Simulation summary

[HSE06] SiSe in Pnma, No. 62: calculated band gap Eg = 0.44 eV
[HSE06] KAsO₃ in P1̄, No. 2: calculated band gap Eg = 5.36 eV
[HSE06] Ba₂ZrSnO₆ in Fm3̄m, No. 225: calculated band gap Eg = 5.94 eV [measured: BaZr0.5Sn0.5O3 (alloy, Pm-3m): band gap 4.2 eV (UV-vis diffuse reflectance at room temperature)]
[HSE06] CsEr6CI12 in R-3 (remark: 4f levels left out): calculated band gap Eg = 0.97 eV
[HSE06] Cd₂GeTe₄ in I4̄, No. 82: calculated band gap Eg = 1.29 eV
[HSEsol] CaHg₁₅Be₁₆Te₃₂ in I4̄, No. 82: calculated band gap Eg = 1.92 eV
[r2SCAN] CdZnSeS in R3m: calculated band gap Eg = 1.10 eV [measured: Cd0.5Zn0.5S0.5Se0.5 (wurtzite, P63mc): band gap 2.45 eV (film, 300 K, optical transmission)]
[r2SCAN+rVV10] Hf2Mn in I4/mcm: calculated band gap Eg = 0.00 eV
[r2SCANh] In8Al24SbP31 in R3m: calculated band gap Eg = 2.27 eV
[HSE06] monticellite (CaMgSiO₄): calculated band gap Eg = 6.52 eV
[DD-RSH-CAM with spin-orbit coupling] Zn2InGaO5 in P63/mmc: calculated band gap Eg = 4.52 eV [measured: band gap 3.16 eV (powder, diffuse reflectance)]
[HSE06] Ag₂ZnSiO₄ in I4̄, No. 82: calculated band gap Eg = 2.08 eV